We ran AM05 on Ba2ZrTiO6 (space group P4/mmm) and found that its theoretical E_g (direct) is 2.249 eV.
We ran LDA on MoFeSi2 (space group P21, monoclinic) and found that its net magnetic moment μ is 0.13 μ_B/atom.
We ran GGA-PBEsol on Pb3Ti2SnO9 (space group P4mm) and found that its formation energy per atom is -2.08 eV per atom.
We ran GGA-PBE on Mn2Ni3Pd3N2 (space group P4mm, tetragonal) (+0.8% uniaxial deformation along [001]) and found that its net magnetic moment μ is 1.01 μ_B/atom.
We ran PBE+D3(BJ) on Hg4KAs3 (space group P4/mmm, tetragonal) and found that its theoretical band gap is 0.00 eV.
When an isolated sheet of SnSSe is calculated with r²SCAN, the EA is 5.30 eV.
We ran PBE+D3(BJ) on WS2 (space group P63/mmc, hexagonal) ((0001) plane strained biaxially by +2.4%) and found that its V/N is 18.1 Å^3/atom. As measured, unstrained WS2 (P63/mmc) has a volume of 17.68 Å³/atom (diffraction).
When SnTiSr2O6 (space group P4/mmm, tetragonal) is calculated with GGA-PBEsol, the formation energy per atom is -2.76 eV per atom.
When NaFeP2S7 (space group C2) is calculated with PET-OMat-S (machine-learned potential), the formation energy per atom is -0.40 eV per atom.
When Ge2SbPO (space group Cm) (-2.25% biaxial strain in the (100) plane) is calculated with r2SCAN+D3(BJ), the theoretical band gap is 0.00 eV.
When Sn3Se2Te (space group I4/mmm, tetragonal) (same cell size and shape as Pb3Se2Te) is calculated with HSE (remark: doubtful: the step to a band edge, which was taken from another method's bands, may not hold here), the theoretical band gap is 0.00 eV.
We ran GGA-PBE on SnPbCsI5 (space group Fmmm, orthorhombic) and found that its formation energy per atom is -0.95 eV per atom.
When AlAgSeTe (space group Cc, monoclinic) ((001) plane strained biaxially by -3.6%) is calculated with GGA-PBE, the strain energy is 11.85 meV atom⁻¹ and the mean biaxial stress (tension positive) is -1.911 GPa.
We ran GGA-PBEsol on MnFe2Pt4Ni5 (space group P4mm) (+1.5% uniaxial strain along [001]) and found that its lattice parameter a is 3.736 Å, its cell parameter along the c axis is 10.76 Å, its density ρ is 13.71 g/cm3, its mean nearest-neighbour distance is 2.549 Å, its min. Pt–1NN distance is 2.623 Å and its d_max from Pt to its first coordination shell is 2.672 Å.
We ran r2SCAN+D3(BJ) on Bi3SbSTe5 (space group P1, triclinic) and found that its d_max from S to its first coordination shell is 2.852 Å.
When NiPdSi4 (space group R-3m, rhombohedral) is calculated with MACE-MPA-0 (machine-learned potential), the formation energy per atom is -0.25 eV per atom.
When chalcopyrite SnZnAs2 is calculated with GGA-PBEsol, the bulk modulus B is 61 GPa.
We ran GGA-PBEsol on AlCeGe (space group I41md, tetragonal) (+3% strain along the [100] axis, no transverse cell relaxation) and found that its theoretical band gap is 0.00 eV.
When FeNi (space group R-3m, rhombohedral) is calculated with vdW-DF-C09, the net magnetic moment μ is 1.61 μ_B/atom. As measured, FeNi (alloy, Fm-3m) has a saturation moment per atom of 1.64 μB (magnetic induction).
We ran GFN1-xTB (tight binding) on GeC (space group P63/mmc, hexagonal) (remark: doubtful: it relaxed to a cell whose proportions differ from the given one's by over 8%; without LO-TO splitting) and found that its top zone-centre optical mode is 808 1/cm.
When Zr2CaSrO6 (space group P4/mmm, tetragonal) is calculated with GGA-PBEsol, the lowest optical phonon frequency at Γ (imaginary shown as negative) is -157.9 1/cm.
When Nb3W3Zn4 (space group Amm2) (-1.2% biaxial strain in the (010) plane) is calculated with PET-OMat-S (machine-learned potential), the strain energy is 4.820 meV atom⁻¹ and the mean biaxial stress (tension positive) is -4.124 GPa.
When SnPbLi2 (space group P4/mmm, tetragonal) (-1.5% uniaxial deformation along [110]) is calculated with GGA-PBEsol (remark: doubtful: the k-mesh, or the interpolation on it, may be too coarse), the density of states within about 0.2 eV of the Fermi energy is 0.397 states/eV per atom and the mean magnitude of the group velocity on the Fermi surface is 9.780 10⁵ m/s.
We ran GGA-PBE on RhTe (space group P63/mmc) (remark: doubtful) and found that its mean magnitude of the group velocity on the Fermi surface is 5.052 10⁵ m/s.